Computed values

Crystal	Symmetry	System	Functional	Remark	Result	observed
monoclinic Hg4CdAs2I4	P2_1	neutral Hg vacancy (site 4 of 4), 44-atom cell, from the pure elements	r²SCAN	doubtful: it includes the strain energy of another functional's geometry	formation energy E_f 2.41 eV	-
CaSnO3	R-3	Mn substituting for Sn, 1 in 6	GGA-PBEsol	-	calculated widest DOS gap near the Fermi level E_F 1.743 eV; calculated E_LUMO − E_HOMO 1.743 eV	undoped CaSnO3 (R-3): band gap 4.4 eV (powder, optical absorption)
B2 RuV	-	Sr replacing vanadium, 1 in 16	MACE-MPA-0 (machine-learned potential)	-	substitution energy 2.85 eV	-
tetragonal Al5Ir4Ta	P4/mmm	(110) surface, 8.3 Å film	r²SCAN	-	specific surface energy 2.19 J/m²	-
cubic Ga2Mg6N	Fm-3m	(111) surface, 19.8 Å film	GGA-PBEsol	-	specific surface energy 0.76 J/m²	-
TbIrSi3	I4mm	Ni substituting for Ir, 1 in 5	GGA-PBEsol	-	average DOS within approximately ±0.4 eV of the Fermi level 1.469 states/eV per atom; spin polarization around the Fermi energy -79.91 %; net magnetic moment of the simulation cell (spin only) 28.92 Bohr magnetons; largest on-site spin moment 5.813 Bohr magnetons	-
Au3In3Sn	R-3	Si substituting for Sn, 1 in 4	GGA-PBEsol	-	average DOS within approximately ±0.4 eV of the Fermi level 0.384 states/eV per atom	-
NiTa2Se6	C2/m	sheet, 2 layers	GGA-PBEsol	-	average DOS within approximately ±0.2 eV of the Fermi level 0.217 states/eV per atom	-